Simulation summary

At the DFT (LDA) level, Sc2SnSb in R-3m shows a heat of formation of -0.77 eV atom⁻¹.
At the DFT-r2SCAN level, Ga3AlN4 in I-42m (-1.2% biaxial strain in the (001) plane) shows a lowest q = 0 optical phonon frequency ν_opt (minus sign if imaginary) of 205.8 cm-1, a directionally averaged lattice thermal conductivity κL at 300 K of 127.9 W/mK, a lattice thermal conductivity perpendicular to the c axis at 300 K of 128.2 W/mK, a phonon thermal conductivity along the c-axis at 300 K of 127.4 W/mK and an average κL at 300 K (isotopically pure) of 140.9 W/mK.
According to PET-MAD-S 1.6 (machine-learned potential), In2AlGaSe4 in P1 (+0.8% biaxial strain in the (001) plane) has an atomic volume of 28.2 A^3/atom.
According to DFT-HSE06, BeO in P42/mnm (-1% uniaxial strain along [110]) has an atomic volume of 7.0 A^3/atom. When unstrained BeO (P42/mnm) is measured, the volume is 6.97 Å³/atom (diffraction).